We ran RS-DDH on O10Sr4Zr3 (space group I4/mmm) and found that its computed lowest direct band-gap energy E_dir is 5.891 eV and its median energy of optical transitions is 11.03 eV.
When C22H12O2 (space group P1) is calculated with r2SCAN0, the computed lowest direct band-gap energy E_dir is 2.722 eV.
We ran r2SCAN+rVV10 on wurtzite-stannite Cu2GeS4Zn (space group Pmn2_1) (uniaxial [010] strain of -1.6%) and found that its computed lowest direct band-gap energy E_dir is 0.906 eV. When unstrained Cu2GeS4Zn (Pmn21) is measured, the smallest direct gap is 2.38 eV (300 K, electrolyte electroreflectance).
We ran optB88-vdW on C28H20N2O2S2 (space group P2_1/c) (at 1 GPa) and found that its computed lowest direct band-gap energy E_dir is 1.288 eV.
When AlGa2N4Sc (space group Pm) (at 2 GPa) is calculated with PBE0, the computed lowest direct band-gap energy E_dir is 4.799 eV.
We ran rSCAN on CaO8Sb2Sn (space group C2/m) (same cell size and shape as SrSnSb2O8) and found that its computed lowest direct band-gap energy E_dir is 1.983 eV.
When Al2O6Te (space group P-31m) ((11-20) in-plane biaxial strain of +3%) is calculated with HSE03, the computed lowest direct band-gap energy E_dir is 3.015 eV.
We ran GGA-PBEsol on GaInSe2Te2Zn (space group C2) and found that its computed lowest direct band-gap energy E_dir is 0.839 eV.
When SrTlO6I (space group P312) is calculated with PBEsol+D3(BJ), the computed lowest direct band-gap energy E_dir is 1.848 eV.
We ran HSE on SnPb4SeTe4 (space group I4/mmm) and found that its computed lowest direct band-gap energy E_dir is 0.794 eV.
When O6PbTa2 (space group P4/mmm) is calculated with HSE, the computed lowest direct band-gap energy E_dir is 3.857 eV, the polycrystalline shear modulus in the Voigt-Reuss-Hill approximation is 99.26 GPa, the modulus of elasticity (Hill average) is 259.6 GPa, the elastic stiffness c11 is 457.9 GPa, the elastic stiffness c12 is 82.90 GPa and the elastic stiffness c13 is 134.4 GPa.
We ran B3LYP on Cd6S5Te (space group R3) and found that its computed lowest direct band-gap energy E_dir is 2.129 eV.
When Cd6S2Se3Te (space group Cm) ((001) in-plane biaxial strain of +1.6%) is calculated with evGW@r2SCAN, the computed lowest direct band-gap energy E_dir is 1.347 eV.
We ran HSE06@PBE on Cd4SSe2Te (space group Pmm2) (at 2 GPa) and found that its computed lowest direct band-gap energy E_dir is 1.163 eV.
We ran HSE on PSeSn (space group Pnna) and found that its computed lowest direct band-gap energy E_dir is 2.130 eV.
We ran HSE on ordered Si0.5Sn0.5 (space group P3m1) and found that its computed lowest direct band-gap energy E_dir is 0.824 eV, its polycrystalline shear modulus in the Voigt-Reuss-Hill approximation is 42.80 GPa, its modulus of elasticity (Hill average) is 105.1 GPa, its elastic stiffness c11 is 127.2 GPa, its elastic stiffness c12 is 38.77 GPa and its elastic stiffness c13 is 27.24 GPa.
We ran r²SCAN on GeMoSi (space group P3_212) (under biaxial strain of +1.5% in the (11-20) plane, other dimensions fixed) (remark: doubtful: the gap is so narrow that the bands may be crossed or inverted) and found that its computed lowest direct band-gap energy E_dir is 0.520 eV.
When KLaSe2 (space group R-3m) is calculated with evGW0@r2SCAN, the computed lowest direct band-gap energy E_dir is 4.188 eV.
When Ba2GeTe3 (space group P-3m1) (same cell size and shape as Ba2SnTe3) is calculated with GGA-PBEsol, the computed lowest direct band-gap energy E_dir is 1.175 eV.
When Ga4CO4 (space group Cmc21) is calculated with TPSS, the computed lowest direct band-gap energy E_dir is 2.800 eV.
We ran HSE on B2AsBi (space group R3m) (+2% uniaxial strain along [11-20], other dimensions held) and found that its computed lowest direct band-gap energy E_dir is 0.641 eV.
We ran WC on As3BiCa3Mg6Sb2 (space group P31m) and found that its computed lowest direct band-gap energy E_dir is 0.863 eV.
When CdF6MgRb2 (space group Fm-3m) ((001) in-plane biaxial strain of +1%) is calculated with HSE, the computed lowest direct band-gap energy E_dir is 7.176 eV, the elastic strain energy is 0.980 meV/atom and the average in-plane normal stress (+ tensile, − compressive) is 1.261 GPa.
We ran HSE06+D3 on HfSe3 (space group P2_1/m) (uniaxial [010] strain of +0.75%) and found that its computed lowest direct band-gap energy E_dir is 1.421 eV, its elastic strain energy is 0.505 meV/atom and its stress along the uniaxial loading direction (positive for tension) is 0.963 GPa.
When CGe2Si7 (space group Imm2) is calculated with HSE, the computed lowest direct band-gap energy E_dir is 0.500 eV.
We ran HSE on Mg2O4Sn (space group Cmc2_1) and found that its computed lowest direct band-gap energy E_dir is 4.470 eV.
When C23H6F10O2S2 (space group P-1) (at 1 GPa) is calculated with HISS, the computed lowest direct band-gap energy E_dir is 1.997 eV.
When ordered AlP0.75As0.25 (space group R3m) (same cell size and shape as Ga4P3As) is calculated with DD-RSH-CAM, the computed lowest direct band-gap energy E_dir is 3.286 eV.
When C2H6S2 (space group P2_12_12_1) is calculated with HISS, the computed lowest direct band-gap energy E_dir is 6.032 eV and the hole effective mass (harmonic mean over directions) is 3.271 m_e.
When CdHg2Se5Zn2 (space group R3m) is calculated with HSE, the computed lowest direct band-gap energy E_dir is 0.682 eV.
We ran r²SCAN on AgC2N3 (space group Pnma) (at 6 GPa) and found that its computed lowest direct band-gap energy E_dir is 3.542 eV.
When PbZnTe2 (space group R3m) is calculated with HSE06+D3, the computed lowest direct band-gap energy E_dir is 1.252 eV.